First-principles data

formula, space group, system, theory, remark, calculated band-gap energy [eV], lab value
Na9Ga4, Cmcm, -3% biaxial strain in the (001) plane, r2SCAN meta-GGA, -, 0.00, -
CuCrO2, C2/m, -, DFT-LDA, -, 1.09, CuCrO2 (R-3m): band gap 3.2 eV
W6NiZn, Pm-3, fixed Ta6NiZn cell, DFT (PBEsol), -, 0.00, -
NaAg3Li4S4, P-43m, -, WC, -, 0.92, -
SrSbSe2F, -, two-dimensional crystal, r2SCAN meta-GGA, doubtful: so small a gap may close between the k-points, 0.09, -
SnGeSi8, R3m, -, rev-vdW-DF2, doubtful: the gap is so narrow that the bands may be crossed or inverted, 0.07, -
Cu2ClI, Pmc21, -, HSEsol, -, 2.27, -
RuPtS4, Cmmm, -, SCAN, -, 0.00, -
ScYAl2O6, P-3m1, -, GW (G₀W₀@PBE), -, 5.81, -
WMoS4, P-6m2, -, HSE06@PBE, -, 1.39, "WMoS4 (alloy, P63/mmc): band gap 1.4 eV (photoluminescence at ambient conditions)"
As4P3I3, -, "sheet, +1% biaxial strain in its plane", HSE06@PBE, -, 0.57, -
anatase (TiO2), -, "+2% biaxial strain in (001), no Poisson relaxation", DFT-LDA, -, 1.91, "unstrained TiO2 (anatase, I41/amd): band gap 3.2 eV (bulk value)"
zircon-type ScPO4, -, +0.75% strain applied along the [110] axis, DFT (PBE), -, 4.68, "unstrained ScPO4 (I41/amd): optical gap 7.0 eV (single crystal, excitonic)"
In2Al5Sb7, I-4m2, -, PBE+D3, -, 0.91, -
InBPBi, Pmm2, -, revTPSS, -, 0.00, -
Cs2KSbI6, Fm-3m, -, PW91, -, 2.36, -
CrFeHgZn, P4mm, at a pressure of 8 GPa, LAK, not the ground state, 0.00, -
Ta2O5, Pmmn, "-2.25% uniaxial deformation along [010], cell otherwise fixed", HSE06@PBE, -, 4.23, Ta2O5 (phase not stated): band gap 4.0 eV (n-type)
hexagonal close-packed Sn, -, -, LDA (VWN), -, 0.00, "Sn (α, Fd-3m): band gap 0.0 eV (300 K)"
InAlAsP, Pmm2, -, GW (G₀W₀@PBE), -, 1.50, -
GeTi3O8, C2/m, -, HSE03, -, 2.68, -
O3-NaCrO2, -, -, PBE+U, not the ground state, 2.90, -
MnCo2, P-3m1, "+2% uniaxial deformation along [1-100], cell otherwise fixed", r2SCAN meta-GGA, -, 0.00, -
Hf3ZrS6Se2, Pm, (001)-plane biaxial strain: +3%, HSE06 hybrid DFT, -, 1.45, -